Within DFT (r2SCAN), a rhenium atom occupying a hafnium lattice site (ReHf) in t-HfO2 (1/16 substitution) is found to have a net spin moment of the cell of 1 μB and a largest spin moment on one atom of 0.582 μB.
Within hybrid DFT (HSE06), IrLi4O5 [I4/m, no. 87] is found to have a formation energy of -1.40 eV/atom.
A neutral vacant strontium site (VSr) in RuSr3O6 [R-3, no. 148] (pure-element reservoirs, 40-atom supercell) was studied in DFT (PBEsol), where its formation energy equals 6.63 eV.
The (010) facet of NbTi2B4 [Immm, no. 71] (8.1 Å thin film) was studied in DFT (PBEsol), where its density of states within about 0.2 eV of the Fermi level equals 0.552 states/eV per atom.
Sc2AlInSe6 [Cm] was studied in HSE06+D3 (remark: doubtful: this method may have relaxed the cell to another structure than the given one), where its volume equals 24.6 Å³/atom.
Experimentally, Cd0.6Mg0.4Te (alloy, F-43m) has a band gap of 2.35 eV (film, 5 K). The (100) surface of Mg2Cd3Te5 [I-4m2] (9.2 Å film) was studied in hybrid DFT (HSE06), where its computed band gap equals 2.60 eV.
Sn7Au2Ni4 [C2/m, no. 12] was studied in DFT (PBEsol), where its elastic Debye temperature equals 268.2 K.
Within r2SCAN+D3(BJ), Ga3In5Se5S3 [Cm, no. 8] is found to have a formation energy of -0.68 eV/atom.
Within DFT (PBEsol), the (11-20) surface of Co2Pd2Ni3 [R3m] (5.1 Å film) (remark: doubtful) is found to have a density of states within about 0.2 eV of the Fermi level of 1.480 states/eV per atom.
Within DFT (PBEsol), La substituting for Ba (next to 3 Ba, 12 Mg and 1 Sr) in Ba3SrMg8 [P3m1] (1 in 9) is found to have a substitution energy of 0.21 eV.
Sr2GeAsSb [P-1, no. 2] was studied in vdW-DF2, where its density of states within about 0.4 eV of the Fermi level equals 0.179 states/eV per atom.
Within DFT (r2SCAN), BaAs2Te2Se6 [P-1, no. 2] is found to have a mean electron effective mass of 0.69 m_e.
A neutral Bi-on-Cr antisite in BiCrF6 [R-3] (32-atom cell) was studied in DFT (r2SCAN), where its net spin moment of the cell equals 9 μB and its largest spin moment on one atom equals 2.541 μB.
The (100) facet of Hf3Si2 [P4/mbm, no. 127] (7.0 Å thin film) was studied in BEEF-vdW, where its density of states within about 0.2 eV of the Fermi level equals 1.082 states/eV per atom.
WMoNb2V4Te16 [Amm2, no. 38] was studied in rVV10, where its mean distance from W to its 6 nearest neighbours equals 2.773 Å.
A neutral Ni vacancy (site 3 of 3) in Mn4FeNi5 [C2/m] (30-atom cell, from the pure elements) was studied in hybrid DFT (HSE06) (remark: doubtful: it includes the strain energy of another functional's geometry), where its formation energy equals 0.64 eV.
Within MACE-MPA-0 (machine-learned potential), a lanthanum atom occupying a titanium lattice site (LaTi) (14-fold site) in NiTi2 [Fd-3m, no. 227] (1/16 substitution) is found to have a substitution energy of 1.30 eV.
D024 Pd3Ti was studied in DFT-LDA, where its density of states within about 0.4 eV of the Fermi level equals 0.524 states/eV per atom.
RhCoZnSn [F-43m] was studied in DFT (PBEsol), where its formation energy equals -0.25 eV/atom.
Within DFT-LDA, the (101) facet of ZnCu2Br4 [I-42m, no. 121] (5.0 Å thin film) is found to have an electron affinity of 3.25 eV.
Within DFT-LDA, NiScLaS3 [P21/m, no. 11] is found to have a computed gap between filled and empty levels of 0.000 eV.
ordered Hf2.5Zr0.5Co2 [P4/mmm, no. 123] was studied in PBEsol+DMFT, where its largest lasting moment of a d shell in the paramagnet equals 0.512 μB, its largest instantaneous moment of a d shell equals 1.506 μB and its mass enhancement of the quasiparticles equals 1.655.
The (001) surface of LiAlH4 [I41/a] (7.8 Å film) was studied in hybrid DFT (HSE06), where its distance between the film's outermost nuclei equals 6.940 Å and its shortest distance between two atoms equals 1.627 Å.
The (001) facet of AlPtSc [Pnma, no. 62] (15.0 Å thin film) was studied in HSE12s+SOC, where its computed band gap equals 0.00 eV.